{"compound": "TiAs", "space_group": "P6₃/mmc, hexagonal", "system": "under +1.5% shear between [1-100] and [11-20]", "method": "DFT-PBE", "N(E) within ~0.2 eV of E_F [states/eV per atom]": 0.432}
{"compound": "ordered Sc₀.₅Al₀.₅N", "space_group": "P4/mmm, tetragonal", "method": "DFT (LDA)", "G_Hill [GPa]": 189.4, "Young's modulus (Voigt–Reuss–Hill average) [GPa]": 450.7, "C11 [GPa]": 516.8, "C12 [GPa]": 75.87, "C13 [GPa]": 139.3}
{"compound": "Sn3SiO8", "space_group": "C2/m", "system": "+0.5% biaxial strain in the (001) plane", "method": "DFT-r2SCAN", "cell volume per atom [Å³ per atom]": 11.0}
{"compound": "Ru₃CoSi₄", "space_group": "Pm, monoclinic", "system": "at a pressure of 2 GPa", "method": "DFT-PBE", "N(E) within ~0.2 eV of E_F [states/eV per atom]": 0.613, "DOS spin polarization near E_F [%]": -2.25, "maximum site-projected spin moment [μ_B]": 0.475}
{"compound": "half-Heusler SnPtMn", "space_group": "F-43m, cubic", "method": "DFT-PBEsol", "net spin moment [Bohr magnetons per atom]": 1.24, "experiment": "saturation moment per atom = 1.17 μB (ground state)"}
{"compound": "3R-WS₂", "system": "+1.6% uniaxial deformation along [11-20], cell otherwise fixed", "method": "PBE+D3(BJ)", "remark": "without LO-TO splitting", "top zone-centre optical mode [cm-1]": 427, "experiment": "WS2 (P63/mmc): highest zone-centre phonon = 438 cm⁻¹ (at 300 K, by infrared reflectance, on a pressed pellet)"}
{"compound": "CdMgSSe", "space_group": "Pmm2", "method": "DFT-PBE", "calculated lowest direct bandgap [eV]": 1.583}
{"compound": "Zr2AgC", "space_group": "P63/mmc", "system": "on the lattice of Zr2InC", "method": "DFT (LDA)", "calculated E_gap [eV]": 0.00}
{"compound": "Co₁₀MnCa", "space_group": "P6/mmm, hexagonal", "system": "in the unit cell of CaTiCo₁₀", "method": "rev-vdW-DF2", "net spin moment [Bohr magnetons per atom]": 1.65}
{"compound": "CdTi", "space_group": "P4/nmm, tetragonal", "system": "in the unit cell of TiAg", "method": "DFT-PBE", "N(E) within ~0.2 eV of E_F [states/eV per atom]": 0.797}
{"compound": "Zn₅Hg₂S₆Se", "space_group": "R3m, rhombohedral", "method": "DFT-PBE", "cell volume per atom [Å³ per atom]": 22.4}
{"compound": "ordered AlP₀.₃₇₅As₀.₆₂₅", "space_group": "Amm2, orthorhombic", "method": "DFT-PBEsol", "hole effective mass m_h* harmonically averaged over directions [m_e]": 0.290}
{"compound": "PtSSe", "system": "2D slab", "method": "DFT-r2SCAN", "remark": "doubtful", "ionisation energy [eV]": 6.65}
{"compound": "GeSb₂Se₄", "system": "2D slab", "method": "HSEsol", "remark": "doubtful", "CBM depth below vacuum [eV]": 4.81}
{"compound": "AlTaO4", "space_group": "Cmmm", "method": "DFT-PBE", "formation energy from the elements [eV atom⁻¹]": -2.89}
{"compound": "CoFeBaAs₂", "space_group": "I-4m2, tetragonal", "system": "+1% (001) biaxial strain", "method": "DFT-PBE", "N(E) within ~0.2 eV of E_F [states/eV per atom]": 0.589, "strain-induced change in total energy [meV atom⁻¹]": 1.745, "mean in-plane stress (negative in compression) [GPa]": 1.392}